## LaFeS3 (Pm-3m)
PBE results
lattice constant a: 4.588 Å
density ρ: 5.001 g/cm³
⟨dNN⟩: 2.484 Å

## AgZn (P-6m2)
LDA results
speed of sound (longitudinal, polycrystalline): 4.244 km/s
polycrystalline shear wave velocity: 1.987 km/s
Debye temperature from elastic constants: 270.0 K
experiment: AgZn (Pm-3m): Debye temperature = 217 K (from the low-temperature heat capacity, on a polycrystal)

## spinel CdAl2O4 (Fd-3m), -0.8% uniaxial strain along [001]
PBEsol results
electron band mass: 0.30 m₀

## chalcopyrite BeSiN2 (I-42d), +1.6% uniaxial strain along [001]
MACE-MPA-0 (machine-learned potential) results
average volume per atom: 8.5 Å3/atom
experiment: unstrained BeSiN2 (Pna21): volume = 8.36 Å³/atom (diffraction)